Calculated properties

| Compound | Symmetry | Theory | Volume [Å³ per atom] | measured |
|---|---|---|---|---|
| LaNiRhAs2 | P4/nmm | r²SCAN | 18 | - |
| Ni10GeB3 | Fm-3m | r²SCAN | 10 | - |
| LaMg5Ga2 | Immm | r²SCAN | 23 | - |
| Y2PtAu | Fm-3m | r²SCAN | 22 | - |
| K2Ru(NO)(NO2)2Cl3 | P21/m | r²SCAN | 19 | K2Ru(NO)(NO2)2Cl3 (P-1): volume = 18.68 Å³/atom (diffraction) |
| Y2ZrGe2 | P4/mbm | r²SCAN | 23 | - |
| Na4SnSe4 | P-421c | r2SCAN+rVV10 | 26 | - |
| Li3CmSe3 | R-3 | r²SCAN | 23 | - |
| Ba3CeTh2N6 | C2/m | r²SCAN | 20 | - |
| BaCl2F8 | I-4 | r²SCAN | 16 | - |
| Mg4ZrRh5 | P4/mmm | r²SCAN | 15 | - |
| ordered InTe0.5Se0.5 | I41/amd | r2SCAN+rVV10 | 27 | - |
| ScHf2Pd4Si4 | Immm | r²SCAN | 16 | - |
| NbV2Ir | P42/mmc | r²SCAN | 15 | - |
| Sc9InAl2 | P4/mmm | r²SCAN | 22 | - |
| Au6GaSn | R-3 | r²SCAN | 19 | - |